{"compound": "Hg2SSe", "space_group": "P3m1", "method": "MACE-MPA-0 (machine-learned potential)", "volume per atom [A^3/atom]": 29.1}
{"compound": "PbSn4S5", "space_group": "I4/mmm", "method": "DFT-r2SCAN", "volume per atom [A^3/atom]": 24.8}
{"compound": "hexagonal tungstic oxide", "space_group": "P6/mmm", "system": "under an applied pressure of 6 GPa", "lab value": "WO3 (P21/c) at ambient pressure: electron mass 0.9 m_e (298 K, approximate value)", "method": "DFT (LDA)", "electron effective mass [m_e]": 0.24}
{"compound": "PbNdV2O5", "space_group": "P4/mmm", "method": "PET-OMat-S (machine-learned potential)", "volume per atom [A^3/atom]": 13.6}
{"compound": "Sn3SiO8", "space_group": "Pmmm", "method": "BLYP", "calculated band-gap energy [eV]": 0.95}
{"compound": "YSc2AlN4", "space_group": "Cm", "system": "-1.5% biaxial strain in the (100) plane", "method": "DFT-r2SCAN", "unit cell dimension a [Å]": 10.58, "b [Å]": 3.116, "c [Å]": 5.566, "density ρ [g/cm³]": 4.790, "avg. NN distance rNN [Å]": 2.136, "shortest bond length from Al to its first coordination sphere [Å]": 2.038}
{"compound": "TaNbP2", "space_group": "Imm2", "system": "+1% uniaxial strain along [010], other dimensions held", "method": "DFT-PBEsol", "ΔE vs. the undeformed cell [meV/atom]": 1.640, "longitudinal stress in uniaxial tension (+) or compression (−) [GPa]": 3.643}
{"compound": "MnFe2Ni9", "space_group": "P4/mmm", "method": "DFT-PBEsol", "unit cell dimension a [Å]": 3.496, "c [Å]": 10.48, "density ρ [g/cm³]": 9.007, "avg. NN distance rNN [Å]": 2.457, "shortest bond length from Fe to its first coordination sphere [Å]": 2.449, "longest Fe bond length in the first coordination shell [Å]": 2.472}
{"compound": "Pb6S5Se", "space_group": "C2/m", "method": "DFT-r2SCAN", "remark": "doubtful", "hole eff. mass (directional harmonic avg.) [m_e]": 0.148}
{"compound": "wurtzite GaN", "space_group": "P63mc", "lab value": "highest zone-centre phonon 692 cm⁻¹ (300 K, inelastic x-ray scattering)", "method": "DFT (LDA)", "remark": "without LO-TO splitting", "ω_max(Γ) [cm⁻¹]": 699}
{"compound": "TaNb2TiCo8", "space_group": "P3m1", "method": "DFT-PBEsol", "calculated band-gap energy [eV]": 0.00}
{"compound": "huntite-type LaFe3B4O12", "method": "rSCAN", "remark": "not the ground state; doubtful", "hole eff. mass (directional harmonic avg.) [m_e]": 2.501}
{"compound": "Al3N2P", "space_group": "P3m1", "method": "DFT-PBEsol", "density ρ [g/cm³]": 2.939, "avg. NN distance rNN [Å]": 1.968, "unit cell dimension a [Å]": 3.291, "c [Å]": 8.431, "Al-site bond distance averaged over the first neighbor shell [Å]": 1.959}
{"compound": "TaMoS4", "space_group": "Cm", "system": "+1.5% biaxial strain parallel to (100)", "method": "PBE+D3(BJ)", "longest Mo bond length in the first coordination shell [Å]": 2.429, "lattice strain perpendicular to the (100) planes [%]": -0.527}
{"compound": "1T-platinum ditelluride", "method": "PBE+D3(BJ)", "θD from the mean sound velocity [K]": 232.2}
{"compound": "Li8SnO6 (octalithium stannate)", "space_group": "P63cm", "method": "DFT-HSE06", "calculated minimum direct band gap [eV]": 4.239}